LiMnN (space group Pmn2_1, no. 31) by SevenNet-0 (machine-learned potential) (remark: doubtful: it relaxed to a cell whose proportions differ from the given one's by over 8%) → volume per atom 9.6 Å³ per atom
PbS (lead(II) sulfide) (space group Pm-3m, no. 221), at 6 GPa by vdW-DF3-opt1 → mean Fermi speed 5.582 10⁵ m/s
Ta3TiMo2Pt2 (space group I4mm, no. 107) by mBEEF → volume per atom 16.0 Å³ per atom
Sc2Zr3N4 (space group P-3m1, no. 164) by rSCAN (remark: doubtful) → density of electronic states g(E) within roughly 0.2 eV on either side of the Fermi level 0.353 states/eV per atom
Sn2Pb2SeTe3 (space group Cmmm, no. 65), at 1 GPa by DFT (LDA) → calculated energy gap 0.00 eV
YSi3 (space group Cmcm, no. 63), at 2 GPa by DFT-PBEsol → bulk modulus B 104 GPa
TaMo3Se7Te (space group P3m1, no. 156) by HSE06+D3(BJ) (remark: doubtful: it includes the strain energy of another functional's geometry) → ΔEf -0.71 eV/atom
Zn2SiO4 (zinc silicate) (space group I-42d, no. 122), at 2.5 GPa by DFT-PBEsol → volume per atom 11.2 Å³ per atom; vs observed: Zn2SiO4 (R-3) at ambient pressure: volume 12.46 Å³/atom (diffraction)